Computed values

CoPd2Si6 (cobalt palladium silicide) (space group Immm), at 2.5 GPa
functional: SevenNet-0 (machine-learned potential)
atomic volume: 14.8 A^3/atom

Pb2SSe (space group R-3m), -0.75% biaxial strain in the (0001) plane
functional: GGA-PBE
lattice parameter a: 4.289 Å
lattice parameter c: 21.34 Å
calculated density: 7.700 g/cm3
mean NN distance: 3.029 Å
shortest Se nearest-neighbour distance: 3.088 Å
longest Se bond length in the first coordination shell: 3.088 Å

SbSeBr (space group Pnma)
functional: PBE+D3(BJ)
formation energy per atom: -0.55 eV/atom

zinc blende AlAs (space group F-43m), at 3 GPa
functional: GGA-PBEsol
remark: without LO-TO splitting
highest phonon wavenumber at q = 0 (without LO–TO splitting): 369 1/cm
observed: AlAs (zinc blende, F-43m) at ambient pressure: highest zone-centre phonon = 363 cm⁻¹ (Raman)

TaGa3 (space group I4/mmm), at 9 GPa
functional: r²SCAN
theoretical band gap: 0.00 eV

Mn2P (manganese phosphide) (space group P-62m), spins ferromagnetic
functional: GGA-PBE
remark: doubtful: the average over energy may be far from the value at the Fermi level itself, and can even change the other way
electronic density of states near the Fermi level (within about 0.2 eV): 0.857 states/eV per atom

ScIrSi3 (space group I4mm)
functional: GGA-PBE
atomic volume: 16.4 A^3/atom

tetragonal perovskite SrZrO3
functional: r²SCAN
theoretical band gap: 4.21 eV

B2 MgAu (space group Pm-3m), at 12 GPa
functional: GGA-PBE
electronic density of states near the Fermi level (within about 0.2 eV): 0.255 states/eV per atom
mean carrier speed at the Fermi energy: 13.19 10⁵ m/s

MgCNi3 (space group Pm-3m), -0.8% biaxial strain in the (001) plane
functional: GGA-PBE
electronic density of states near the Fermi level (within about 0.2 eV): 0.861 states/eV per atom

alpha-MnTe, spins ferromagnetic
functional: r²SCAN
total magnetic moment per atom: 2.23 μ_B/atom

NaBaIn3P4 (sodium barium indium phosphide) (space group P-43m)
functional: RPBE+D3
remark: without LO-TO splitting
highest phonon wavenumber at q = 0 (without LO–TO splitting): 350 1/cm

ZnSnN2 (space group Ima2), on the lattice of ZnGeN2
functional: SCAN
theoretical band gap: 0.00 eV

GaB2P3 (space group I-4m2)
functional: GGA-PBEsol
remark: without LO-TO splitting
highest phonon wavenumber at q = 0 (without LO–TO splitting): 732 1/cm

Hg4TeSeS2 (space group Cm)
functional: r²SCAN
theoretical band gap: 0.00 eV

Ga3Sb3N4As2 (space group Cm)
functional: GGA-PBE
calculated density: 5.807 g/cm3
mean NN distance: 2.113 Å
lattice parameter a: 20.51 Å
unit cell dimension b: 3.661 Å
lattice parameter c: 5.946 Å
lattice angle β of the conventional cell: 91.57 degrees

Li2AuAgSn2 intermetallic (space group P-6m2)
functional: PET-OMAD-S (machine-learned potential)
remark: without LO-TO splitting
highest phonon wavenumber at q = 0 (without LO–TO splitting): 323 1/cm

Al3P2As (space group P3m1)
functional: GGA-PBEsol
second-order elastic constant C33: 157.6 GPa
second-order elastic constant C44: 38.36 GPa

Sc2AlGaO6 (scandium aluminum gallium oxide) (space group Cm)
functional: GGA-PBE
remark: doubtful
hole effective mass mh* harmonically averaged over directions: 2.171 m_e

Ta3VO10 (space group Amm2), +0.75% biaxial strain in the (100) plane
functional: GGA-PBE
strain energy Es: 0.997 meV atom⁻¹
avg. in-plane stress (+ = tension): 1.575 GPa

PbSi2Ge3 (space group Cm)
functional: MACE-MPA-0 (machine-learned potential)
softest optical mode frequency at q = 0 (negative if unstable): 53.64 1/cm

AgAu7 intermetallic (space group Fm-3m)
functional: EAM (force field)
bulk elastic modulus: 162 GPa

Mn3Cu3HgAl5 intermetallic (space group P4mm)
functional: GGA-PBEsol
atomic volume: 13.3 A^3/atom

InGaSe2 (space group I222)
functional: PET-MAD-S 1.6 (machine-learned potential)
atomic volume: 26.1 A^3/atom

rhodochrosite (MnCO3) (space group R-3c), +0.5% uniaxial strain along [11-20]
functional: GGA-PBEsol
total magnetic moment per atom: 0.00 μ_B/atom

WSeTe, nanosheet, -2.4% biaxial strain in its plane
functional: HSE06@PBE
IP: 4.88 eV

Ni2CuSn intermetallic (space group Ama2), +2.4% biaxial strain in the (001) plane
functional: GGA-PBEsol
theoretical band gap: 0.00 eV

Sc2Bi2AsCl (space group P3m1)
functional: r2SCAN+D3(BJ)
electronic density of states near the Fermi level (within about 0.4 eV): 0.709 states/eV per atom

YScIn2N4 (space group R-3m), -3% uniaxial strain along [11-20]
functional: GGA-PBEsol
softest optical mode frequency at q = 0 (negative if unstable): 79.46 1/cm
mean clamped-ion dielectric constant: 8.952
mean long-wavelength refractive index: 2.992

beta-CrPO4 (space group Cmcm)
functional: rSCAN
remark: not the ground state
largest local magnetic moment (spin contribution): 2.859 μB
observed: ordered moment = 2.55 μB (for Cr, give or take 0.1, at 5 K, by neutron diffraction, on a powder)

Mg3Ni2Ga (space group Fd-3m)
functional: GGA-PBE
formation energy per atom: -0.31 eV/atom

In2Al3P4As (space group R3m)
functional: GGA-PBEsol
hole effective mass mh* harmonically averaged over directions: 0.252 m_e
isotropic shear modulus μ (Hill approximation): 38.05 GPa
E_VRH: 97.66 GPa
second-order elastic constant C11: 133.3 GPa
second-order elastic constant C12: 49.89 GPa